Within vdW-DF-cx, MnCu4ZnAl2 [P4/mmm] is found to have a N(E) within ~0.4 eV of E_F of 0.380 states/eV per atom, a near-E_F spin polarization of -19.20 % and a highest spin magnetic moment among all atomic sites of 3.045 Bohr magnetons.

Within evGW@r2SCAN, Zn4TeSSe2 [P222_1] (superlattice with 2/2 periodicity) (remark: doubtful: differences from other cells or methods may come from unequal k-meshes, smearings or other settings) is found to have a calculated E_g of 2.5 eV.

Within optB88-vdW, Sc2AsS [R-3m] is found to have a N(E) within ~0.4 eV of E_F of 0.414 states/eV per atom.

Within r2SCAN, Ba2LiCuAs2 [Amm2] (superlattice with 2/2 periodicity) is found to have a calculated density of 4.496 g/cc, an average nearest-neighbor distance of 2.657 Å, a unit-cell parameter a of 9.830 Å, a unit-cell parameter b of 4.890 Å, a c of 15.21 Å and a mean interatomic distance between copper and its 4 nearest neighbouring atoms of 2.367 Å.

Within r2SCAN+SOC, D03 Fe3Ga [Fm-3m] is found to have a N(E) within ~0.4 eV of E_F of 0.748 states/eV per atom, a highest spin magnetic moment among all atomic sites of 2.521 Bohr magnetons and a maximum absolute site-resolved orbital moment m_orb of 0.071 Bohr magnetons. Measurements on Fe3Ga (Fm-3m) find an ordered moment of 1.7 μB (for Fe).

CsKBa2Sb2 [P-6m2] (superlattice with 2/2 periodicity) was studied in PBEsol (remark: doubtful), where its ε(0) equals 21.

Within rSCAN, LiPdAu [P-4m2] (superlattice with 2/2 periodicity) is found to have a N(E) within ~0.4 eV of E_F of 0.385 states/eV per atom.

NaCuMnTeSe [P3m1] (2 + 2 superlattice) was studied in PBEsol+DMFT, where its highest long-lived on-site d-electron moment in the paramagnetic (PM) phase equals 4.797 Bohr magnetons and its maximum instantaneous local moment of a d shell equals 4.818 Bohr magnetons.

Within SCAN, Sr4CaCdN2Bi2 [P4/mmm] (superlattice with 2/2 periodicity) (remark: doubtful: it includes the strain energy of another functional's geometry) is found to have a ΔE_f of -0.9 eV atom⁻¹.

Within r2SCAN, Ba4SeSTe2 [Pmm2] is found to have a ΔE_f of -2.2 eV atom⁻¹.

SrNiRuGe2 [I-4m2] was studied in TPSS, where its N(E) within ~0.4 eV of E_F equals 0.436 states/eV per atom.

Within r2SCAN, NiPtZn6 [P4/mmm] (1 + 1 superlattice) is found to have a calculated E_g of 0.0 eV.

BeCd2SSe2 [Imm2] was studied in optPBE-vdW, where its reciprocal of the direction-averaged inverse hole effective mass equals 0.284 m_e.

Within r2SCAN+D3(BJ), Zr2Ta2SeSTe6 [P3m1] (2 + 2 superlattice) is found to have a N(E) within ~0.4 eV of E_F of 0.417 states/eV per atom.

A nanosheet of Mn2SSe2 (bilayer, parallel stacking, Se over S) was studied in SOGGA, where its net magnetization equals 1.6 μB/atom.

W6SnPb [F4_132] (superlattice with 2/2 periodicity) was studied in r2SCAN, where its N(E) within ~0.4 eV of E_F equals 0.492 states/eV per atom.